## Ti2NbSn [Fm-3m]
DFT-PBEsol results
average volume per atom: 17 Å³/atom

## CeNiSb2 [P4/nmm]
r2SCAN+rVV10 results
ΔEf: -0.8 eV atom⁻¹

## Sc2Zn2Al [Cmmm]
DFT-r2SCAN results
ρ: 4.58 g/cm³
E_hull (compound itself excluded from the hull): 28 meV atom⁻¹
cohesive energy Ec: 3.35 eV atom⁻¹
density of states at the Fermi energy: 0.69 per eV per atom

## ZnGaAsS [R3m]
HSE06 with spin-orbit coupling where it matters, averaged at 300 K, over all directions results
⟨mh*⟩ (HSE06): 0.30 mₑ

## spinel MgCr2O4
r2SCAN+rVV10 results
average volume per atom: 10 Å³/atom
experiment: volume 10.33 Å³/atom (diffraction)

## BaZnGeSe4 [Ama2]
r2SCAN+rVV10 results
lowest antisite pair formation energy: 0.94 eV

## Ca2GdO3 [P-3m1]
DFT-r2SCAN results
largest atom-resolved magnetic moment: 6.96 μ_B
μ_0M_s: 0.00 T
unsigned degree of spin polarisation at EF: 0.00 %
FM stabilisation energy against the most favourable competing order: -34 meV per magnetic atom

## MnPd5 [P-62m]
DFT-r2SCAN results
ΔEf: -0.2 eV atom⁻¹

## Cu5S4 [P3m1]
DFT-r2SCAN results
ΔEf: -0.2 eV atom⁻¹

## AgReO4 [I41/a]
DFT-HSE06 results
theoretical direct band gap: 4.26 eV
theoretical band gap in the presence of spin-orbit coupling: 4.14 eV
ρ: 6.64 g/cm³
E_hull (compound itself excluded from the hull): -146 meV atom⁻¹
experiment: density 6.96 g/cm³

## MnFeGa2 [P4/mmm]
DFT-r2SCAN results
net magnetic moment μ: 0.0 μB per atom

## Ca3Al2TiSi3O13F2(010) surface [Cc]
DFT-r2SCAN results
remark: perhaps lowered by a distortion
specific surface energy: 2.2 J/m^2

## Zn2GeSe4 [I-42m]
DFT-r2SCAN results
average volume per atom: 25 Å³/atom

## CsBiZnTe3 [Cmcm], neutral Te vacancy
r2SCAN+rVV10 results
M_tot(with vacancy) − M_tot(pristine): 0.04 μ_B

## Ni3P-type Ta3Ge, H interstitial
DFT-r2SCAN results
binding energy Eb of one inserted H atom: 0.52 eV
volume change on inserting one H atom: 1.4 Å³
ΔM_tot of the cell on adding one H atom: 0.00 μ_B

## HfZr4N4(211) surface [I4/m], slab: large
RPBE results
hydrogen adsorption energy calculated with the RPBE functional: -1.18 eV

## Co5Ni4 [I4/mmm]
DFT-r2SCAN results
ΔEf: 0.0 eV atom⁻¹

## CuAlOSe [P21/c]
DFT-r2SCAN results
net magnetic moment μ: 0.0 μB per atom

## Sb5Se [Imm2]
r2SCAN+rVV10 results
ρ: 6.56 g/cm³
E_hull (compound itself excluded from the hull): 96 meV atom⁻¹
cohesive energy Ec: 2.76 eV atom⁻¹
density of states at the Fermi energy: 0.50 per eV per atom

## CaBiCrO5 [Pbca]
r2SCAN+U results
O vacancy formation energy E_vac at the surface: 2.09 eV

## Fe2Pt [I4/mmm]
DFT-r2SCAN results
ΔEf: -0.2 eV atom⁻¹

## Heusler Co2FeGe(111) surface [Fm-3m]
r2SCAN+rVV10 results
specific surface energy: 2.7 J/m^2

## Hf3BN2(010) surface [Immm]
the study of adsorption in HSE06+D4 (starting from r2SCAN's structures) results
HSE06-D4 Ead of H: -0.61 eV

## Ni7SnO16 [P-3m1]
r2SCAN+U+rVV10 results
average volume per atom: 10 Å³/atom